Simulation summary

Calculations on orthorhombic MoWO4 [Cmmm] (uniaxial [010] strain of -1.5%) with DFT-PBE (remark: without LO-TO splitting) yield a top optical phonon of 706 cm⁻¹.
With DFT-PBEsol, we obtain for orthorhombic PbCs2O3 [Cmc2_1] (at a pressure of 1 GPa) (remark: without LO-TO splitting) a top optical phonon of 576 cm⁻¹.
Calculations on zinc blende SiGe with DFT-PBE (remark: without LO-TO splitting) yield a top optical phonon of 400 cm⁻¹. As measured, Si0.5Ge0.5 (diamond-type random alloy, Fd-3m) has a highest zone-centre phonon of 490 cm⁻¹ (film, 300 K, Raman scattering).
With r2SCAN+rVV10, we obtain for trigonal titanium disulfide [P-3m1] (uniaxial [1-100] strain of +2.4%) (remark: without LO-TO splitting) a top optical phonon of 368 cm⁻¹.
With PET-MAD-S 1.6 (machine-learned potential), we obtain for Al4AsSb3 [Amm2] (remark: without LO-TO splitting) a top optical phonon of 346 cm⁻¹.
Calculations on trigonal V2HfO6 [P-3m1] with MACE-MPA-0 (machine-learned potential) (remark: without LO-TO splitting) yield a top optical phonon of 543 cm⁻¹.
Calculations on tetragonal NbTiBa2O6 [P4/mmm] with DFT-PBEsol (remark: without LO-TO splitting) yield a top optical phonon of 597 cm⁻¹.
With DFT-PBE, we obtain for InGaP2 [P3m1] (remark: without LO-TO splitting) a top optical phonon of 339 cm⁻¹. In experiments on InGaP2 (alloy, F-43m), the highest zone-centre phonon is 372 cm⁻¹ (infrared transmission).
With DFT-PBE, we obtain for CuAu-ordered GaAlN2 [P-4m2] (-1% biaxial strain in the (110) plane) (remark: without LO-TO splitting) a top optical phonon of 676 cm⁻¹.
Calculations on Sn3SSe2 [P-3m1] with CHGNet 0.3.0 (machine-learned potential) (remark: without LO-TO splitting) yield a top optical phonon of 139 cm⁻¹.
Calculations on orthorhombic AlCsBrF2 [Imm2] with DFT-PBE (remark: without LO-TO splitting) yield a top optical phonon of 749 cm⁻¹.
Calculations on tetragonal HfZr2CN2 [I4/mmm] with PET-OMat-S (machine-learned potential) (remark: without LO-TO splitting) yield a top optical phonon of 561 cm⁻¹.
With DFT (LDA), we obtain for cubic SnSi3C4 [P-43m] (-3.6% [111] uniaxial strain, lateral dimensions fixed) (remark: without LO-TO splitting) a top optical phonon of 834 cm⁻¹.
Calculations on beta-quartz GeO2 [P6222] with rigid-ion Morse (force field) (remark: without LO-TO splitting) yield a top optical phonon of 1048 cm⁻¹. Measurements on GeO2 (rutile, P42/mnm) find a highest zone-centre phonon of 870 cm⁻¹ (B2g Raman).
With PET-OMat-S (machine-learned potential), we obtain for cubic InIr [Pm-3m] ((001) plane strained biaxially by +3%) (remark: without LO-TO splitting) a top optical phonon of 146 cm⁻¹.
With DFT-PBE, we obtain for InTe [Fm-3m] (at 4 GPa) (remark: without LO-TO splitting) a top optical phonon of 101 cm⁻¹.
With SevenNet-l3i5 (machine-learned potential), we obtain for cubic thorium dodecaboride [Fm-3m] (at a pressure of 2.5 GPa) (remark: without LO-TO splitting) a top optical phonon of 923 cm⁻¹.
Calculations on cubic hafnium oxide [Fm-3m] with DFT-PBE (remark: without LO-TO splitting) yield a top optical phonon of 568 cm⁻¹. Measurements on HfO2 (P21/c) find a highest zone-centre phonon of 773 cm⁻¹ (Raman scattering).
Calculations on trigonal In3Ni2 [P-3m1] ((0001) plane strained biaxially by +1%) with PET-OMat-S (machine-learned potential) (remark: without LO-TO splitting) yield a top optical phonon of 213 cm⁻¹.
With MACE-MPA-0 (machine-learned potential), we obtain for tetragonal ZrSnPb2S2O4 [I4/m] (remark: without LO-TO splitting) a top optical phonon of 615 cm⁻¹.
With DFT (LDA), we obtain for tetragonal RbN2 [I4/mmm] ((100) plane strained biaxially by -1.5%) (remark: without LO-TO splitting) a top optical phonon of 1963 cm⁻¹.
Calculations on tetragonal Ge2Si [I-4m2] ((001) plane strained biaxially by -1%) with Tersoff (force field) (remark: without LO-TO splitting) yield a top optical phonon of 443 cm⁻¹.
Calculations on rhombohedral Ga4TeSe2S [R3m] with PBE+D3(BJ) (remark: without LO-TO splitting) yield a top optical phonon of 309 cm⁻¹.
Calculations on tetragonal Ge2HfSnO6 [P4/m] with MACE-MPA-0 (machine-learned potential) (remark: without LO-TO splitting) yield a top optical phonon of 699 cm⁻¹.
Calculations on rhombohedral AlTiO3 [R3c] with SevenNet-l3i5 (machine-learned potential) (remark: without LO-TO splitting) yield a top optical phonon of 642 cm⁻¹.
With PET-MAD-S 1.6+D3(BJ) (machine-learned potential), we obtain for RuAsP [Pmn21] (remark: without LO-TO splitting) a top optical phonon of 439 cm⁻¹.
With PET-OMat-S (machine-learned potential), we obtain for orthorhombic Zr3HfCN3 [Amm2] (remark: without LO-TO splitting) a top optical phonon of 603 cm⁻¹.
With SevenNet-l3i5 (machine-learned potential), we obtain for hexagonal WRuCN [P6_3mc] (remark: without LO-TO splitting) a top optical phonon of 897 cm⁻¹.
With DFT-PBEsol, we obtain for trigonal Ga2InSb3 [P3m1] (remark: without LO-TO splitting) a top optical phonon of 211 cm⁻¹.
With MACE-MPA-0+D3(BJ) (machine-learned potential), we obtain for rhombohedral LuGaO3 [R32] (remark: without LO-TO splitting) a top optical phonon of 627 cm⁻¹.
Calculations on Ge5Si7 [P3m1] with MACE-MPA-0 (machine-learned potential) (remark: without LO-TO splitting) yield a top optical phonon of 411 cm⁻¹.
With DFT (r2SCAN), we obtain for cubic AlPd3 [Pm-3m] (remark: without LO-TO splitting) a top optical phonon of 232 cm⁻¹.